DFT results

Formula, Symmetry, Case, expt., Method, Remark, Result
AuInPd2, "P4/mmm, No. 123", -, -, LAK, doubtful, ⟨vF⟩ 5.594 10⁵ m/s
Ca4AsSbO, I4mm, "+1.6% biaxial strain in the (100) plane, other dimensions held", -, r2SCAN+D3(BJ), -, calculated bandgap 1.5 eV
AlBP2, "P3m1, No. 156", at 1.5 GPa, -, r2SCAN, -, V/N 16 Å^3/atom
Cr2MoFe6Si3, Immm, -, -, MACE-MPA-0 (machine-learned potential), -, V/N 11 Å^3/atom
HfS6Sn3Te2, "P3m1, No. 156", -, -, LDA, -, E_form -0.6 eV per atom
CdHg3S2Se2, "Cmm2, No. 35", -, -, TASK, -, CBM effective mass 0.05 mₑ
CMo2Zr, "Cmmm, No. 65", -, -, SG4, -, E_form -0.2 eV per atom
Ni3Sn-type LaAl3, P63/mmc, -, -, MS2, doubtful, density of states within about 0.2 eV of the Fermi energy 0.297 states/eV per atom
Nb3CoMo4, P4/mmm, -, -, PBEsol, -, aggregate shear-wave velocity VS 2.892 km s⁻¹; θD from the mean sound velocity 388.0 K
Cu2S2Se2SnZn, "Pmn21, No. 31", -, -, r2SCAN0, -, calculated bandgap 1.9 eV
CuRhSnZr, "F-43m, No. 216", -, -, MACE-MPA-0 (machine-learned potential), -, E_form -0.5 eV per atom
L21 AlNbRu2, -, under uniaxial strain of +1% in the [111] direction, unstrained AlNbRu2 (Fm-3m): volume 14.43 Å³/atom (diffraction), r2SCAN+rVV10, -, V/N 15 Å^3/atom
Pt3S8Zr, "P-3m1, No. 164", -, -, BEEF-vdW, doubtful: it relaxed to a cell whose proportions differ from the given one's by over 8%, V/N 22 Å^3/atom
cesium titanium iodide double perovskite, -, -, "optical gap 1.02 eV (powder, indirect optical onset)", HSE06, -, calculated bandgap 1.9 eV
AlGaIn6P8, "R3m, No. 160", -, -, LDA, -, calculated lowest direct band-gap energy E_dir 0.432 eV
BaGaPd, "P4/nmm, No. 129", -, -, PBEsol, -, E_form -0.6 eV per atom
bcc vanadium, -, under uniaxial strain of +0.75% in the [111] direction, -, r2SCAN, "doubtful: the average over energy may be far from the value at the Fermi level itself, and can even change the other way", density of states within about 0.2 eV of the Fermi energy 1.694 states/eV per atom
Ni2SnTa, "Fm-3m, No. 225", -, -, LDA, -, density of states within about 0.2 eV of the Fermi energy 0.472 states/eV per atom; ⟨vF⟩ 4.675 10⁵ m/s; Voigt–Reuss–Hill shear modulus 50.37 GPa; Hill Young's modulus EH 140.2 GPa; elastic tensor component C11 242.3 GPa; elastic tensor component C12 201.6 GPa
AgAuPtY, "I-4m2, No. 119", under uniaxial strain of +0.5% in the [001] direction, -, MS-PBEl, -, calculated bandgap 0.0 eV
strontium orthostannate (Sr2SnO4), "P21/m, No. 11", at 4 GPa, -, PBEsol, -, lowest zone-center optical phonon frequency (negative if imaginary) -118.1 cm-1; average high-frequency dielectric constant 3.627; mean long-wavelength refractive index 1.905
Pb5S3Te2, C2/m, -, -, optB88-vdW, -, V/N 31 Å^3/atom
Bi2In2O5S, "P1, No. 1", -, -, PBEsol, -, CBM effective mass 0.45 mₑ
NaZnCdAlSe3S, P1, -, -, r2SCAN, -, mean separation ⟨d⟩ between zinc and its 4 closest neighbors 2.445 Å
CuTiZr2, "P4/mmm, No. 123", -, -, MS1, -, density of states within about 0.2 eV of the Fermi energy 0.763 states/eV per atom; ⟨vF⟩ 2.946 10⁵ m/s